Computed values

When InAlPAs (Pmm2, no. 25) is calculated with DFT-PBEsol, the maximum first-shell As–neighbour separation r_max is 2.601 angstrom.
When Sr2ZrNbO6 (P4/mmm, no. 123) is calculated with PW91, the average DOS within approximately ±0.2 eV of the Fermi level is 0.211 states/eV per atom.
When InGaAlAs3 (Imm2) is calculated with DFT-PBE, the calculated band gap Eg is 0.3 eV.
We ran PBE0 on Pb3HfTi2O9 (Cmmm, no. 65) and found that its calculated minimum vertical band gap is 4.124 eV.
We ran DFT (r2SCAN) on Mg2CdZn2Te5 (Imm2) and found that its maximum first-shell Te–neighbour separation r_max is 2.822 angstrom.
We ran EAM (force field) on Ta2Co (I4/mcm, no. 140) and found that its mean atomic volume is 16 A^3/atom. Experiment gives it a volume of 15.49 Å³/atom (diffraction).
We ran LAK on NaLiSe2 (P3m1, no. 156) (remark: doubtful: it includes the strain energy of another functional's geometry) and found that its ΔEf is -1.0 eV atom⁻¹.
When MoZrN2 (P-6m2, no. 187) (on the lattice of HfZrN2) is calculated with DFT (LDA), the average DOS within approximately ±0.2 eV of the Fermi level is 0.670 states/eV per atom.
When Nb2TeSe (P3m1) is calculated with r²SCAN+rVV10, the mean atomic volume is 21 A^3/atom.
When MgCdTe2 (P3m1, no. 156) (at 4 GPa) is calculated with DFT-PBEsol, the mh* (harmonic average over directions) is 0.315 m₀.
When ZrTi3O8 (P3m1, no. 156) is calculated with GFN1-xTB (tight binding), the mean atomic volume is 23 A^3/atom.
When W3MoO12 (P4, no. 75) is calculated with DFT (r2SCAN) (remark: doubtful: it includes the strain energy of another functional's geometry), the ΔEf is -2.2 eV atom⁻¹.
When TiTaO4 (I-4m2, no. 119) (+3% uniaxial strain along [100]) is calculated with DFT-PBE, the lattice parameter c is 9.588 angstrom, the mass density is 6.462 g/cm³, the average nearest-neighbor distance is 1.991 angstrom, the minimum distance from O to its nearest neighbors is 1.976 angstrom, the maximum first-shell O–neighbour separation r_max is 2.143 angstrom and the mean transverse strain ε_trans is -2.174 %.
We ran HSE06@PBE on CaSrSn2O6 (P4/mmm, no. 123) and found that its calculated band gap Eg is 3.3 eV.
When BaCd3O4 (Pm-3m, no. 221) is calculated with WC, the average DOS within approximately ±0.2 eV of the Fermi level is 0.147 states/eV per atom.
When Ta2WReS8 (Pmm2, no. 25) is calculated with PBE+D3(BJ), the a-axis lattice constant is 3.206 angstrom, the unit-cell edge length b is 12.01 angstrom, the lattice parameter c is 5.560 angstrom, the mass density is 7.664 g/cm³, the average nearest-neighbor distance is 2.412 angstrom and the minimum distance from Ta to its nearest neighbors is 2.438 angstrom.
We ran PET-OMAD-S (machine-learned potential) on Lu3ZrP4 (Pm-3m, no. 221) and found that its bulk modulus B0 is 88 GPa.
When TaWMo2P4 (Pmm2) (-0.8% biaxial strain in the (001) plane) is calculated with PET-OMat-S (machine-learned potential), the strain energy per atom is 2.668 meV per atom and the average in-plane normal stress (+ tensile, − compressive) is -3.634 GPa.
We ran DFT-PBEsol on Cr3Fe3Ge2 (Amm2, no. 38) (+4.5% shear strain between [100] and [010]) and found that its magnetization M is 0.8 Bohr magnetons per atom.
When In3GaAl2N6 (P3m1, no. 156) (+0.8% uniaxial strain along [11-20]) is calculated with DFT-PBE, the mean transverse strain ε_trans is -0.214 %.
We ran DFT-PBE on V2AgO4 (I41/amd) (spins ferromagnetic) and found that its mean atomic volume is 12 A^3/atom.
We ran DFT-PBE on FeCoB2 (Amm2, no. 38) (+1.5% shear strain between [001] and [100]) and found that its magnetization M is 0.2 Bohr magnetons per atom.
We ran PBE+U on CdMnS2 (P3m1, no. 156) (on the lattice of CdMnSe2) and found that its maximum site-projected spin moment is 4.486 μ_B.
We ran DFT-PBE on CrGa4 (C2/m, no. 12) (+2% biaxial strain in the (001) plane) and found that its average DOS within approximately ±0.4 eV of the Fermi level is 0.499 states/eV per atom, its maximum site-projected spin moment is 2.587 μ_B, its strain energy per atom is 3.958 meV per atom and its average in-plane normal stress (+ tensile, − compressive) is 1.936 GPa.
We ran DFT (LDA) on Ge2Ga2Te5 (P-3m1, no. 164) and found that its average DOS within approximately ±0.2 eV of the Fermi level is 0.374 states/eV per atom.
We ran r²SCAN+D4 on SrAl4 (I4/mmm) (+3% biaxial strain in the (110) plane) and found that its average DOS within approximately ±0.2 eV of the Fermi level is 0.267 states/eV per atom.
When ZnHg2STe2 (P3m1, no. 156) is calculated with DFT (r2SCAN), the mean atomic volume is 30 A^3/atom.
We ran SevenNet-l3i5 (machine-learned potential) on Mn2InB2 (Cmmm) and found that its lowest zone-center optical phonon frequency (negative if imaginary) is 85.28 cm^-1.
We ran DFT-PBEsol on Cu3Ag3Sn2 (Pm, no. 6) and found that its mean atomic volume is 17 A^3/atom.
We ran DFT-PBEsol on baddeleyite TiO2 and found that its minimum distance from O to its nearest neighbors is 1.871 angstrom and its maximum first-shell O–neighbour separation r_max is 2.179 angstrom.
When HfNbCr2Mo4 (P4/mmm, no. 123) is calculated with SevenNet-0 (machine-learned potential) (remark: without LO-TO splitting), the highest Γ-point phonon frequency is 206 cm^-1.
When hexagonal MgB2 is calculated with PET-OMAD-S (machine-learned potential), the mean atomic volume is 9 A^3/atom. Experimentally, it has a volume of 9.68 Å³/atom (diffraction).